1. TaVNi2B6 [Amm2]: r2SCAN meta-GGA E_form -0.53 eV atom⁻¹
2. Ca2Tb3Si3 [P6_3/mcm]: r2SCAN meta-GGA density ρ 5.21 g/cm³, E_compound − E_competing phases 33 meV atom⁻¹, density of states at the Fermi energy 0.13 per eV per atom
3. CsNiICl2 [P4/mmm]: r2SCAN+U+rVV10 magnetization M 0.00 Bohr magnetons per atom
4. epsilon-lutetium sulfide: DFT (PBE) G 31.2 GPa, Young modulus 82 GPa
5. Eu3SnTeI6 [R3m]: r2SCAN+rVV10 E_form -1.46 eV atom⁻¹
6. Mn3Al8O18 [R-3]: r2SCAN meta-GGA mean atomic volume 8.7 Å³/atom
7. tetragonal lanthanum dicarbide: r2SCAN meta-GGA K0 97 GPa; vs observed: bulk modulus = 76.3 GPa (tetragonal CaC2-type, 300 K, synchrotron powder XRD in diamond anvil cell)
8. ThIr4B4 [P4_2/n]: r2SCAN meta-GGA mean atomic volume 13.1 Å³/atom
9. CsCd2Br5 [P31m]: r2SCAN meta-GGA E_form -1.28 eV atom⁻¹
10. K2CuFeF6 [Fm-3m], transition: Néel: r2SCAN linear response, mean field mean-field Néel temperature T_N from linear-response theory 32 K
11. PdICl [Pc]: r2SCAN+rVV10 theoretical direct band gap 0.77 eV
12. LiNiO2 [P2/c]: PBE+U density ρ 4.58 g/cm³, density of states at the Fermi energy 0.17 per eV per atom; vs observed: LiNiO2 (layered, R-3m): density = 4.7 g/cm³